Formula	Space group	Functional	Reuss bulk modulus at 300 K by PBEsol [GPa]	experiment
B2 Nb1 Sc1 Sn1	P3m1, trigonal	PBEsol, Reuss's bound at 300 K	147.2	-
Ag3 Ca3 P1 Sb2	P$\bar{6}$2m, hexagonal	PBEsol, Reuss's bound at 300 K	58	-
MnP-type nickel monosilicide	Pnma, orthorhombic	PBEsol, Reuss's bound at 300 K	174	bulk modulus = 165 GPa (powder, 300 K, synchrotron X-ray diffraction in a diamond anvil cell)
Mg4 P6 Rh6 Sc1	Im$\bar{3}$m, cubic	PBEsol, Reuss's bound at 300 K	140.1	-
Rh2 Te3	R$\bar{3}$c, rhombohedral	PBEsol, Reuss's bound at 300 K	106	-
Zr5ZnSb3	P63/mcm	PBEsol, Reuss's bound at 300 K	121.8	-
CsCl-type MgRh	-	PBEsol, Reuss's bound at 300 K	120.9	-
scheelite-type samarium arsenate	-	PBEsol, Reuss's bound at 300 K	145	-